Simulation summary

Experimentally, OsO2 (P42/mnm) has a highest zone-centre phonon of 725 cm⁻¹ (single crystal, 295 K, Raman). We ran GGA-PBE on osmium dioxide (P42/mnm, #136) (remark: without LO-TO splitting) and found that its highest zone-center phonon frequency is 690 cm⁻¹. As measured, ReB2 (hexagonal, P63/mmc) at ambient pressure has a = 2.9, c = 7.478 Å (powder) and a density of 12.68 g/cm³ (theoretical density). When hexagonal rhenium diboride (at 16 GPa) is calculated with GGA-PBEsol, the lattice constant a is 2.846 Å, the lattice constant c is 7.375 Å, the density is 13.34 g/cm³, the mean distance to the nearest neighbour is 1.926 Å, the shortest distance from Re to its first shell of neighbours is 2.198 Å and the longest distance from Re to its first shell of neighbours is 2.217 Å. Experimentally, Be (P63/mmc) has a resistivity of 3.67 μΩ cm (single crystal, along c, 273 K, 99.99 wt% pure) and an electron–phonon coupling constant of 0.24 (empirical value). We ran GGA-PBEsol on beryllium (P63/mmc, #194) and found that its lowest optical phonon at the zone centre (negative if imaginary) is 469.0 cm⁻¹, its resistivity from phonons at 300 K (along c) is 4.270 μΩ cm and its electron-phonon coupling constant λ is 0.164. As measured, CuCl (F-43m) has a hole mass of 2 m_e. We ran GGA-PBE on beta-copper(I) chloride and found that its hole mass (harmonic mean over directions) is 0.903 m_e.